Simulation summary

formula & space group & system & method & remark & result & observed \\
\hline
GeSi3 & P3m1 & biaxial ε_∥ = +1.6%, (0001) plane & AM05 & - & mean atomic volume 21.3 Å3/atom & - \\
AlWHfC & P-6m2 & - & SCAN & - & DOS near E_F (about ±0.2 eV) 0.533 states/eV per atom & - \\
B2NP & P-4m2 & - & GFN1-xTB (tight binding) & - & electron effective mass m* 0.97 m_e & - \\
ZnLiPS4 & I-4 & 3 GPa & DFT (PBEsol) & - & mean atomic volume 19.2 Å3/atom & ZnLiPS4 (I-4) at ambient pressure: volume 20.96 Å³/atom (diffraction) \\
α-LiAlO2 & R-3m & at 3 GPa & HSE06@PBE & - & calculated electronic band gap 8.51 eV & - \\
cubic Laves phase V2Zr & - & keeping the ZrMo2 lattice & r2SCAN meta-GGA & without LO-TO splitting & highest Γ-point phonon frequency 146 cm-1 & - \\
Cd3ZnSe4 & Cm & - & DFT (PBEsol) & - & electron effective mass m* 0.06 m_e & - \\
VMoN2 & P-6m2 & - & PET-OMAD-S (machine-learned potential) & - & mean atomic volume 9.1 Å3/atom & - \\
In2AlN2As & I-4m2 & - & r2SCAN meta-GGA & - & heat of formation -0.40 eV atom⁻¹ & - \\
AlB2-type ZrB2 & P6/mmm & biaxial ε_∥ = -1%, (10-10) plane & DFT (PBEsol) & - & electron-phonon resistivity at 300 K 4.5 μΩ·cm & unstrained ZrB2 (P6/mmm): resistivity 9.2 μΩ cm (298 K) \\
cubic BN & - & [001] axis strained by +3.6%, remaining dimensions unchanged & DFT (PBEsol) & - & nearest-neighbor distance averaged over all atoms 1.581 Å; shortest B–neighbor distance in the first coordination shell 1.581 Å; maximum first-shell bond length around boron 1.581 Å & - \\
Mg2CaP2 & P-3m1 & - & DFT (PBEsol) & - & n_∞ (orientational average) 2.858; n_e − n_o 0.067 & - \\
zincblende ZnS & - & - & DFT-LDA & - & calculated E_g^dir 2.012 eV & band gap 3.84 eV (β, zincblende) \\
β-Li3N & - & under uniaxial strain of +3% in the [1-100] direction & PBE+D4 & - & mean atomic volume 8.6 Å3/atom & unstrained Li3N (P6/mmm): volume 11.36 Å³/atom (diffraction) \\
BeCdSSe & P3m1 & -1.5% biaxial strain in the (0001) plane & GW (G₀W₀@PBE) & - & calculated E_g^dir 1.832 eV & - \\
RuNbSi & F-43m & keeping the VRuSi lattice & r2SCAN meta-GGA & - & DOS near E_F (about ±0.2 eV) 1.019 states/eV per atom; mean Fermi speed 3.699 10⁵ m/s; ħω_p (directional average) 5.345 eV; direction-averaged resistivity scaling figure of merit (ρ_0λ) 7.118 10⁻¹⁶ Ω m² & - \\
AlLaSi & P-6m2 & keeping the SrAlSi lattice & PW91 & doubtful & DOS near E_F (about ±0.2 eV) 0.298 states/eV per atom & - \\
cubic Laves phase Pt2Y & - & - & SevenNet-0 (machine-learned potential) & - & mean atomic volume 19.1 Å3/atom & volume 18.34 Å³/atom (diffraction) \\
chalcopyrite CuInSe2 & I-42d & - & PET-OMAD-S (machine-learned potential) & - & mean atomic volume 24.1 Å3/atom & volume 24.30 Å³/atom (293 K, diffraction) \\
La2Se2S & P-3m1 & - & DFT (PBEsol) & doubtful: it relaxed to a cell whose proportions differ from the given one's by over 8% & elastic constant C13 53.64 GPa; elastic constant C33 52.53 GPa; elastic constant C44 37.58 GPa; polycrystalline Poisson's ratio ν (Hill average) 0.403; isotropic aggregate V_P 3.590 km s⁻¹; shear sound speed (polycrystalline) 1.449 km s⁻¹ & - \\
MgHgZnTe3 & P3m1 & - & DFT (PBEsol) & - & elastic constant C13 28.13 GPa; elastic constant C33 73.95 GPa; elastic constant C44 12.22 GPa; polycrystalline Poisson's ratio ν (Hill average) 0.341; isotropic aggregate V_P 3.250 km s⁻¹; shear sound speed (polycrystalline) 1.597 km s⁻¹ & - \\
CsCl-type RuZr & - & biaxial ε_∥ = -1.5%, (001) plane & PET-MAD-S 1.6 (machine-learned potential) & - & lowest ω_opt(Γ) (< 0 if imaginary) 176.9 cm-1 & - \\
Al4OsRu3 & Im-3m & - & DFT (PBEsol) & - & calculated electronic band gap 0.00 eV & - \\
LiNiH2 & P4/mmm & - & DFT (PBEsol) & - & isotropic aggregate V_P 6.891 km s⁻¹; shear sound speed (polycrystalline) 3.981 km s⁻¹; Debye temperature from elastic constants 716.7 K & - \\